C22H18O2 (P-1): theory against experiment

### Volume
| source | value | notes |
|---|---|---|
| rVV10 | 9.001 Å³/atom | calculated |
| experiment | 9.35 Å³/atom | 100 K, diffraction |